compound; symmetry; case; functional; remark; highest phonon wavenumber at q = 0 (without LO–TO splitting) [cm⁻¹]; lab value
Mg3CdZn2S6; P3m1; -; GGA-PBEsol; without LO-TO splitting; 398; -
Nb2PtS4Se2; P3m1; -; r2SCAN+D3(BJ); without LO-TO splitting; 387; -
NaTaOCl4; C2; -; rVV10; without LO-TO splitting; 484; -
HfZr3Cu2; P4mm; -; PET-OMat-S (machine-learned potential); without LO-TO splitting; 203; -
CH3Cl; Cmc21; at p = 1.5 GPa; PET-OMat-S+D3(BJ) (machine-learned potential); without LO-TO splitting; 3113; -
TaAu; P4/nmm; -; GGA-PBEsol; without LO-TO splitting; 148; -
HfW2O8; P-3m1; -; optB88-vdW; without LO-TO splitting; 1027; -
ZnCdO2; P4/mmm; +1.2% strain applied along the [001] axis; GGA-PBEsol; without LO-TO splitting; 448; -
CuAu2AsS4; I-42m; in the unit cell of CuAu2AsSe4; MACE-MPA-0 (machine-learned potential); without LO-TO splitting; 194; -
AgAlO2; P63/mmc; +0.75% biaxial strain in the (11-20) plane; GAM; without LO-TO splitting; 723; unstrained AgAlO2 (3-layer polytype, R-3m): highest zone-centre phonon 711 cm⁻¹ (powder, Raman)
Hf4N; Pm-3m; -2.25% uniaxial strain along [001], other dimensions held; GGA-PBEsol; without LO-TO splitting; 570; -
SrYIn4; I-4m2; -; HSE; without LO-TO splitting; 201; -
MoCo2; Cmcm; at p = 5 GPa; MACE-MPA-0 (machine-learned potential); without LO-TO splitting; 225; -
Si4Ge3Sn; Cm; (001)-plane biaxial strain: -3%; r²SCAN; without LO-TO splitting; 513; -
Sn2GeSe3; P3m1; (11-20)-plane biaxial strain: +1.6%; GGA-PBEsol; without LO-TO splitting; 171; -
LuCuSi; P63mc; (0001)-plane biaxial strain: +1%; GGA-PBEsol; without LO-TO splitting; 319; -